Simulation summary

the Fe2Pd3Au(110) surface [#123] (5.8 Å slab) was studied in LDA (remark: doubtful), where its near-Fermi-level density of states (DOS, window half-width ≈ 0.2 eV) equals 0.848 states/eV per atom and its spin polarization around the Fermi energy equals -56.01 %.
Within r2SCAN, the Fe5CoNi4(110) surface [#123] (5.2 Å slab) is found to have a near-Fermi-level density of states (DOS, window half-width ≈ 0.2 eV) of 0.834 states/eV per atom and a largest local magnetic moment (spin contribution) of 3.268 μB.
Within r²SCAN+rVV10, the (100) surface of MgMnCu2S4 [I-42m] (13.3 Å film) is found to have a total magnetic moment per atom of 0.5 μB per atom.
NbRu5Si4 [#123] was studied in r²SCAN+rVV10 (remark: doubtful), where its near-Fermi-level density of states (DOS, window half-width ≈ 0.2 eV) equals 0.338 states/eV per atom.
Within PET-OMat-S (machine-learned potential), neutral P on the Al site (site 1 of 6) in Al3NP2 [#156] (48-atom simulation cell, with respect to the elemental phases) is found to have a defect formation energy of 1.8 eV.
the Mg6Ga2N(111) surface [#225] (5.0 Å slab) was studied in r2SCAN, where its specific surface energy equals 0.7 J m-2.
Within HISS+SOC, S on the O site (site 1 of 8) in HfTiGe2O8 [#6] (with 12.5% sulfur) is found to have a calculated largest energy gap near the Fermi level of 2.504 eV and a calculated energy separation between the highest filled and lowest empty states of 2.504 eV.
Within HSE06, Cd on the Hg site in HgGeSe [#156] (substituted fraction x = 1/9) (remark: doubtful: it includes the strain energy of another functional's geometry) is found to have a substitutional energy of 0.1 eV.
A neutral Fe monovacancy (next to 8 Ni and 4 Pt) in Fe4Pt3Ni9 [#65] (cell size N_atoms = 32) was studied in r²SCAN+rVV10, where its near-Fermi-level density of states (DOS, window half-width ≈ 0.4 eV) equals 0.549 states/eV per atom, its spin polarization around the Fermi energy equals -51.94 %, its total spin magnetic moment of the cell equals 38.48 μB and its largest local magnetic moment (spin contribution) equals 3.365 μB.
CePd2Al3In5 [#8] was studied in r2SCAN, where its near-Fermi-level density of states (DOS, window half-width ≈ 0.4 eV) equals 0.415 states/eV per atom, its spin polarization around the Fermi energy equals 37.62 % and its largest local magnetic moment (spin contribution) equals 1.053 μB.
Within HSE06, the (100) surface of Zr4RhGe [I422] (13.1 Å film) is found to have a calculated VBM–CBM gap of 0.0 eV.
Within HSE06, CsNaZnS2 [#15] is found to have a formation enthalpy of -1.1 eV/atom.
Ba3Sr2CaO6 [#189] was studied in SevenNet-0 (machine-learned potential), where its Voigt–Reuss–Hill shear modulus equals 30.45 GPa, its E_Hill equals 80.07 GPa, its frequency of the highest optical mode at Γ in the computed cell equals 415.4 cm-1, its mixing energy relative to BaSrO2 and BaCaO2 in the P-6m2 structure equals 1.466 meV per atom, its νH equals 0.315 and its speed of sound (longitudinal, polycrystalline) equals 4.629 km s⁻¹.
the Ba2AuN2(010) surface [#15] (6.4 Å slab) was studied in HSE06 (remark: doubtful: the cells may differ in a second way, such as a distortion that only some of them made, so their differences needn't come from the stated change), where its calculated VBM–CBM gap equals 0.0 eV.
Within HSE06, neutral Zn on the Hf site (site 1 of 2) in Hf4AuZnC2 [#187] (32-atom simulation cell, with respect to the elemental phases) (remark: doubtful: it includes the strain energy of another functional's geometry) is found to have a defect formation energy of 3.0 eV.
Vanadium on the Mo site in BaMoF6 [#148] (substituted fraction x = 1/4) was studied in HSE06, where its total spin magnetic moment of the cell equals 7 μB, its largest local magnetic moment (spin contribution) equals 1.734 μB and its near-Fermi-level density of states (DOS, window half-width ≈ 0.4 eV) equals 0.000 states/eV per atom.
The (001) surface of ZrS2 [Fd-3m] (12.9 Å film) was studied in r²SCAN+SOC, where its ionisation energy equals 6.1 eV. In the lab, ZrS2 (P-3m1) shows an ionisation energy of 6.9 eV (single crystal, (001) face, photoemission threshold).
Ga3NPAs [#44] was studied in PET-OMAD-S+D3(BJ) (machine-learned potential) (remark: without LO-TO splitting), where its highest phonon wavenumber at q = 0 (without LO–TO splitting) equals 467 cm-1.
Within BEEF-vdW, a substitutional Fe dopant in rhombohedral elemental antimony [#166] (substituted fraction x = 1/32) (remark: doubtful: it includes the strain energy of another functional's geometry) is found to have a substitutional energy of 2.1 eV.
cuprous mercuric iodide [#111] was studied in DD-RSH-CAM (remark: doubtful), where its calculated largest energy gap near the Fermi level equals 2.054 eV. In the lab, Cu2HgI4 (I-42m) shows a band gap of 1.96 eV (film, optical measurement).
Within r2SCAN, LiFeAs2O7 [#5] is found to have a largest local magnetic moment (spin contribution) of 4.167 μB. Experiment gives it an ordered moment of 4.28 μB (for Fe, incommensurate spiral structure, neutron powder diffraction).
Within PBEsol, Ca2MgZnN [P4/mmm] is found to have a transverse elastic wave velocity in the polycrystal of 3.535 km s⁻¹ and a Debye temperature ΘD from the average sound velocity of 429.5 K.
Within vdW-DF2, a substitutional W dopant (11-fold site) in titanium [#191] (substituted fraction x = 1/48) is found to have a near-Fermi-level density of states (DOS, window half-width ≈ 0.4 eV) of 1.274 states/eV per atom.
Neutral Si on the Co site (next to 2 Hf and 6 Si) in Hf3Co2Ni2Si5 [#25] (24-atom simulation cell, with respect to the elemental phases) was studied in HSE06 (remark: doubtful: it includes the strain energy of another functional's geometry), where its defect formation energy equals 0.0 eV.